DFT results

With r²SCAN, we obtain for NiRh2Se2 (Ibam, #72) a volume of 15.1 Å³ per atom.

With r²SCAN+rVV10, we obtain for Pa2SBr2 (R-3m) a volume of 26.5 Å³ per atom.

Calculations on ZrFe4P12 (Im-3, #204) with r²SCAN yield a volume of 13.5 Å³ per atom.

Calculations on Sr2Rh2Sn (C2/c, #15) with r²SCAN yield a volume of 24.5 Å³ per atom.

Calculations on Y4Sc5 (Fmmm, #69) with r²SCAN yield a volume of 28.9 Å³ per atom.

With r²SCAN, we obtain for Rh2Zn2B (P4/mbm, #127) a volume of 13.0 Å³ per atom.

Calculations on RbZnMoF6 (Imma) with r²SCAN+U yield a volume of 16.7 Å³ per atom.

With r²SCAN, we obtain for Mg2Ag5Al (Pbam, #55) a volume of 17.2 Å³ per atom.

Calculations on ZnHPO4·H2O (P-1, #2) with r²SCAN+rVV10 yield a volume of 9.3 Å³ per atom.

Calculations on Mg2Pd2Al (Immm, #71) with r²SCAN yield a volume of 17.3 Å³ per atom.

With r²SCAN+rVV10, we obtain for TiTaTe4 (P-3m1, #164) a volume of 27.3 Å³ per atom.

With r²SCAN, we obtain for Sc5ZrIr6 (Immm) a volume of 16.9 Å³ per atom.

With r²SCAN+rVV10, we obtain for C18H22MgO14 (P-1, #2) a volume of 8.7 Å³ per atom.

Calculations on Ca3CdS4 (P4/mmm, #123) with r²SCAN yield a volume of 22.4 Å³ per atom.

Calculations on Ca3Fe6Sn2O16 (Pm, #6) with r²SCAN+U yield a volume of 11.4 Å³ per atom.

Calculations on Y4Ir3Ga16 (P4/mmm, #123) with r²SCAN yield a volume of 18.0 Å³ per atom.

With r²SCAN+rVV10, we obtain for Fr3PaTe4 (Cmmm) a volume of 48.4 Å³ per atom.

With r²SCAN, we obtain for HfFeCoGa (F-43m, #216) a volume of 13.8 Å³ per atom.

With r²SCAN, we obtain for ScMg2Cu9 (R-3m, #166) a volume of 13.8 Å³ per atom.

Calculations on Na2PbHfTe4 (P2/m, #10) with r²SCAN+rVV10 yield a volume of 30.7 Å³ per atom.

With r²SCAN, we obtain for Ba3Rh(BO3)3 (R-3) a volume of 13.2 Å³ per atom.

With r²SCAN, we obtain for Pt6In5B2 (P-62m, #189) a volume of 17.3 Å³ per atom.

Calculations on KLaP2Se6 (P21/c, #14) with r²SCAN+rVV10 yield a volume of 27.0 Å³ per atom.

With r²SCAN+U+rVV10, we obtain for Sr2PbMnCl8 (P2/m, #10) a volume of 29.1 Å³ per atom.

Calculations on Rb2SrInSb2 (Ibam, #72) with r²SCAN+rVV10 yield a volume of 40.1 Å³ per atom.

With r²SCAN, we obtain for ScNi2RhB (P4/mmm, #123) a volume of 12.4 Å³ per atom.

With r²SCAN+rVV10, we obtain for K2Sc2Bi2O (I4/mmm, #139) a volume of 26.5 Å³ per atom.

With r²SCAN, we obtain for Na4Ce3PmS8 (R-3m, #166) a volume of 24.7 Å³ per atom.

With r²SCAN+rVV10, we obtain for C12H11HgI2N3O2 (P-1, #2) a volume of 12.5 Å³ per atom.

With r²SCAN+rVV10, we obtain for C2H6ClN5 (P212121, #19) a volume of 9.7 Å³ per atom. In the lab, C2H6ClN5 (P212121) shows a volume of 10.23 Å³/atom (293 K, diffraction).

With r²SCAN+rVV10, we obtain for SrCa5Br12 (C2/m) a volume of 32.9 Å³ per atom.

With r²SCAN, we obtain for silver metaborate (AgBO2) (C2/m, #12) a volume of 12.3 Å³ per atom.